{"formula": "InCuPdHf", "sg": "F-43m, No. 216", "case": "+3% biaxial strain in the (110) plane", "xc": "DFT-r2SCAN", "remark": "without LO-TO splitting", "highest-frequency Γ mode without LO–TO splitting [cm-1]": 167}
{"formula": "Ag2Pt3Pd3", "sg": "C2/m, No. 12", "xc": "EAM (force field)", "average volume per atom [Å3/atom]": 15}
{"formula": "InNi2Sc", "sg": "Immm, No. 71", "xc": "HISS", "average volume per atom [Å3/atom]": 15}
{"formula": "In2CdZnLi2Se6", "sg": "P1, No. 1", "xc": "sX-LDA", "calculated band gap [eV]": 2.0}
{"formula": "HfRu2Si2", "sg": "I4/mmm", "xc": "DFT-PBEsol", "enthalpy of formation [eV atom⁻¹]": -0.8}
{"formula": "SnCd4S3Se2", "sg": "Imm2, No. 44", "xc": "PET-OMAD-S (machine-learned potential)", "average volume per atom [Å3/atom]": 21}
{"formula": "AlLaSeS", "sg": "Pm, No. 6", "xc": "DFT-PBEsol", "enthalpy of formation [eV atom⁻¹]": -1.4}
{"formula": "Cd2KRbAs2", "sg": "P-3m1, No. 164", "xc": "DFT-PBEsol", "average volume per atom [Å3/atom]": 30}
{"formula": "NaIBr2", "sg": "P63/mmc, No. 194", "xc": "DFT-HSE06", "calculated smallest direct gap [eV]": 2.357, "hole eff. mass (directional harmonic avg.) [mₑ]": 1.555, "arithmetic mean of the Voigt and Reuss shear moduli [GPa]": 2.45, "Young's modulus (Voigt–Reuss–Hill average) [GPa]": 6.87, "C11 [GPa]": 12.26, "C12 [GPa]": 6.00}
{"formula": "AgSi", "sg": "Immm", "xc": "DFT-HSE06", "enthalpy of formation [eV atom⁻¹]": 0.3}
{"formula": "ZnHg2MgTe4", "sg": "Pmm2, No. 25", "xc": "MACE-MPA-0 (machine-learned potential)", "arithmetic mean of the Voigt and Reuss shear moduli [GPa]": 14.68, "Young's modulus (Voigt–Reuss–Hill average) [GPa]": 38.86, "VRH Poisson's ratio": 0.323, "vL (polycrystal) [km s⁻¹]": 3.059, "vt (polycrystal) [km s⁻¹]": 1.563, "Debye temperature derived from elastic moduli [K]": 160.0}
{"formula": "Al2La6O", "sg": "Fm-3m, No. 225", "case": "+0.75% uniaxial strain along [110]", "xc": "DFT-PBEsol", "DOS near EF (about ±0.2 eV) [states/eV per atom]": 1.053, "elastic strain energy [meV atom⁻¹]": 0.302, "stress along the uniaxial loading direction (positive for tension) [GPa]": 0.479}
{"formula": "MgTe", "sg": "F-43m", "case": "-1% biaxial strain in the (111) plane", "measured": "unstrained MgTe (P63mc): volume = 32.42 Å³/atom (diffraction)", "xc": "DFT-r2SCAN", "average volume per atom [Å3/atom]": 33}
{"formula": "AlCsSe3", "sg": "Cc, No. 9", "xc": "B3LYP", "calculated smallest direct gap [eV]": 3.170, "arithmetic mean of the Voigt and Reuss shear moduli [GPa]": 4.26, "Young's modulus (Voigt–Reuss–Hill average) [GPa]": 11.12, "VRH Poisson's ratio": 0.306, "vL (polycrystal) [km s⁻¹]": 2.092, "vt (polycrystal) [km s⁻¹]": 1.107}
{"formula": "BaAsO3", "sg": "Fm-3m, No. 225", "xc": "DFT-HSE06", "calculated smallest direct gap [eV]": 2.807}
{"formula": "B2BrI5", "sg": "Pm, No. 6", "xc": "r2SCAN+D3(BJ)", "electron effective mass m* [mₑ]": 2.20}
{"formula": "Ga4TeS3", "sg": "P3m1, No. 156", "case": "-0.75% biaxial strain in the (0001) plane", "xc": "r2SCAN+rVV10", "calculated smallest direct gap [eV]": 0.546}
{"formula": "Pt2ZrSSe5", "sg": "P3m1, No. 156", "case": "+0.75% uniaxial strain along [0001]", "xc": "MS-B86bl", "DOS near EF (about ±0.2 eV) [states/eV per atom]": 0.107}
{"formula": "Ga5InN4As2", "sg": "P1, No. 1", "xc": "PET-OMat-S (machine-learned potential)", "enthalpy of formation [eV atom⁻¹]": -0.2}
{"formula": "SnGeSiO6", "sg": "P312", "case": "-1.5% biaxial strain in the (0001) plane", "xc": "DFT-HSE06", "calculated smallest direct gap [eV]": 4.757, "elastic strain energy [meV atom⁻¹]": 7.442, "mean biaxial stress (tension positive) [GPa]": -8.472}
{"formula": "fergusonite yttrium niobate", "sg": "C2/c, No. 15", "xc": "DFT-PBEsol", "enthalpy of formation [eV atom⁻¹]": -3.3}
{"formula": "Cu2NiLa", "sg": "R3m, No. 160", "xc": "DFT-HSE06", "remark": "doubtful: it includes the strain energy of another functional's geometry", "enthalpy of formation [eV atom⁻¹]": -0.2}
{"formula": "CrVMoNbC2", "sg": "P4mm, No. 99", "xc": "vdW-DF3-opt1", "average volume per atom [Å3/atom]": 11}
{"formula": "L12-ordered CuAu3", "case": "-3% uniaxial strain along [111]", "measured": "unstrained CuAu3 (Pm-3m): volume = 15.76 Å³/atom (diffraction)", "xc": "DFT-r2SCAN", "average volume per atom [Å3/atom]": 16}